Calculated properties

formula; space group; measured; functional; remark; result
monoclinic K2In2As3; P21/c, monoclinic; volume = 28.71 Å³/atom (diffraction); r2SCAN+rVV10; -; volume 28.9 Å³/atom
trigonal Ir2Ga2Si; P-3m1, trigonal; -; r2SCAN; -; "nearest neighbours (Ir–Si) 2.47 Å; nearest neighbours (Ir–Ga) 2.54 Å"
monoclinic Na3NdEr2Se6; C2/m, monoclinic; -; HSE06; 4f levels left out; calculated band gap 2.60 eV
tetragonal CaZnSi2N4; I-4, tetragonal; -; r2SCAN; -; "gap slope with pressure 42.3 meV/GPa; calculated gap slope with log volume -6.72 eV; calculated least direct gap slope with log volume -6.67 eV; hydrostatic bulk modulus 159 GPa"